## Ca2ZrO4 (space group Cmc21)
r²SCAN results
density: 4.22 g/cm³
energy above competing phases: 47 meV/atom
cohesive energy: 6.48 eV/atom

## Pb$_{2}$BaF$_{6}$ (space group I4/mmm)
r²SCAN results
net magnetic moment: 0.00 μB per atom

## Be$_{2}$Mn$_{2}$CsAs$_{3}$ (space group R$\bar{3}$m)
r2SCAN+rVV10 results
density: 4.78 g/cm³
energy above competing phases: 87 meV/atom
cohesive energy: 3.47 eV/atom

## AuKS (space group P$\bar{6}$m2)
HSEsol results
volume: 24.2 Å³ per atom
observed: AuKS (Cmcm): volume 26.89 Å³/atom (diffraction)

## HBO2 (space group Pmn21)
HSE results
calculated band gap: 7.17 eV

## Fe$_{2}$Ag$_{3}$O$_{5}$ (space group C2/m)
HSE results
band gap by HSE06: 1.07 eV

## Ta$_{2}$CdS$_{4}$ (space group P3m1)
r2SCAN+rVV10 results
density: 7.12 g/cm³
energy above competing phases: 77 meV/atom
cohesive energy: 5.37 eV/atom
states at Fermi level: 0.51 per eV per atom

## Ba3ThSnS7 (space group P63)
r²SCAN results
net magnetic moment: 0.00 μB per atom